Computed values

1. delta-GaSe (P63mc), sheet, 4 layers: GLLB-SC average electron effective mass 0.15 m0
2. monoclinic W4SSe7 (#8), freestanding sheet, 2 layers: r2SCAN+D3(BJ) average electron effective mass 0.38 m0
3. zinc-blende InP: PBEsol average electron effective mass 0.05 m0; vs experiment: electron mass = 0.077 m_e (zincblende, 300 K)
4. tetragonal AgInI2 (#140): LDA average electron effective mass 0.35 m0
5. monoclinic In3GaTe2Se2 (#8), freestanding sheet, 1 layer: PBE+D3(BJ) average electron effective mass 0.18 m0
6. orthorhombic Cd4SSeTe2 (#25): LDA average electron effective mass 0.04 m0
7. monoclinic AgP2SbSe6 (#5): r2SCAN+D3(BJ) average electron effective mass 0.66 m0
8. orthorhombic Ge2TeSe (#26), freestanding sheet, 1 layer: GLLB-SC (remark: doubtful) average electron effective mass 0.12 m0
9. monoclinic K3RbTa4O12 (#5): LDA average electron effective mass 2.77 m0
10. tetragonal SrTiO3 (I4/mcm): LDA average electron effective mass 0.58 m0; vs experiment: electron mass = 1.5 m_e (single crystal, quantum oscillations)
11. ZnSiN2 (P3m1): PBEsol average electron effective mass 0.23 m0
12. rhombohedral In2AlGaZn2O8 (#160): PBE average electron effective mass 0.22 m0
13. monoclinic BiSb3Te6 (#8), freestanding sheet, 2 layers: PBE+D3(BJ) average electron effective mass 0.09 m0
14. monoclinic Ga3SeS2 (#12): PBEsol+D3 average electron effective mass 0.15 m0
15. rhombohedral ZnCdSn2O6 (#146): AM05 average electron effective mass 0.16 m0
16. cubic CsRbSnI6 (#216): revTPSS average electron effective mass 0.24 m0
17. trigonal InGaS2 (#164), freestanding sheet, 2 layers: r2SCAN+D3(BJ) average electron effective mass 0.22 m0
18. monoclinic BiSb3Se4Te2 (#6), freestanding sheet, 2 layers: r2SCAN+D3(BJ) average electron effective mass 0.14 m0
19. tetragonal HgTeWO6 (#113): PBE average electron effective mass 0.87 m0
20. rhombohedral BiSbSeTe2 (#160), freestanding sheet, 3 layers: PBE+D3(BJ) (remark: doubtful: the gap is so narrow that the bands may be inverted) average electron effective mass 0.14 m0
21. monoclinic Cs6KRbBr4I4 (#12): PBEsol+D3(BJ) average electron effective mass 0.33 m0
22. orthorhombic In2GaPAs2 (#44): PBE+D3 (remark: doubtful: the gap is so narrow that the bands may be inverted) average electron effective mass 0.02 m0
23. Al6P3SbAs2 (Pm): r2SCAN average electron effective mass 0.30 m0
24. tetragonal Li3PSe4 (#121): PBE+D3(BJ) average electron effective mass 0.95 m0